Simulation summary

orthorhombic LuNiGa2 (Cmcm, No. 63) was studied in r2SCAN+rVV10 (remark: doubtful: the average over energy may be far from the value at the Fermi level itself, and can even change the other way), where its density of states within about 0.2 eV of the Fermi level equals 0.348 states/eV per atom. Within PBEsol+U, layered LiCrO2 (R-3m, No. 166) (remark: not the ground state) is found to have a magnetic moment of 0.75 μB/atom. Within WC, Ni4ZnO8 (R-3m) is found to have a calculated band gap of 0.00 eV. palmierite-type Ba3Nb2O8 (R-3m, No. 166) was studied in SevenNet-0 (machine-learned potential), where its formation energy equals -2.88 eV/atom. rhombohedral SnCd4Se4Te (R3m, No. 160) (+0.8% biaxial strain parallel to (0001)) was studied in PET-MAD-S 1.6 (machine-learned potential), where its volume equals 24.9 Å³/atom. hexagonal-diamond Ge was studied in GFN1-xTB (tight binding), where its volume equals 24.4 Å³/atom. Experiment gives Ge (Fd-3m) a volume of 22.64 Å³/atom (298 K, diffraction). orthorhombic WCrOs (Imma, No. 74) was studied in PBEsol, where its density of states within about 0.2 eV of the Fermi level equals 0.904 states/eV per atom. hexagonal GaNbCN (P-6m2, No. 187) (constrained to the ScNbCN lattice) was studied in PBEsol, where its density of states within about 0.2 eV of the Fermi level equals 0.558 states/eV per atom. Lu2IrCo (P4/mmm) (at 5 GPa) was studied in PBEsol (remark: doubtful: the k-mesh, or the interpolation on it, may be too coarse), where its density of states within about 0.2 eV of the Fermi level equals 0.403 states/eV per atom. Within BEEF-vdW, CO2-III (Cmce, No. 64) is found to have a hole mass (harmonic mean over directions) of 3.526 m_e. monoclinic Sn5S2SeTe2 (C2/m, No. 12) was studied in PET-OMat-S (machine-learned potential), where its shear modulus (Hill average) equals 20.50 GPa, its Young's modulus (Hill average) equals 53.43 GPa, its Poisson's ratio (Hill average) equals 0.303, its longitudinal speed of sound in a polycrystal equals 3.544 km/s, its transverse speed of sound in a polycrystal equals 1.883 km/s and its elastic Debye temperature equals 205.1 K. Within r2SCAN, Nb5Si3 (I4/mcm) (+1.5% uniaxial strain along [100]) is found to have a density of states within about 0.4 eV of the Fermi level of 0.400 states/eV per atom, an energy relative to the unstrained cell of 3.845 meV/atom and a uniaxial stress, positive in tension of 5.025 GPa. tetragonal Ca3GeSe4 (P4/mmm, No. 123) was studied in r2SCAN, where its elastic constant C13 equals 18.42 GPa, its elastic constant C33 equals 121.2 GPa, its elastic constant C44 equals 25.70 GPa, its Poisson's ratio (Hill average) equals 0.228, its longitudinal speed of sound in a polycrystal equals 4.938 km/s and its transverse speed of sound in a polycrystal equals 2.930 km/s. tetragonal LaVO4 (I41/amd) (+0.75% biaxial strain in the (001) plane) was studied in PBEsol, where its energy relative to the unstrained cell equals 0.809 meV/atom and its mean in-plane stress, positive in tension equals 1.405 GPa. Within r2SCAN, cubic ZrTa3C4 (Pm-3m, No. 221) is found to have a calculated band gap of 0.00 eV. Within DD-r2SCANH, triclinic C4H9NO2Se (P-1, No. 2) (uniaxially strained by +1% along [010]) is found to have a calculated band gap of 6.83 eV.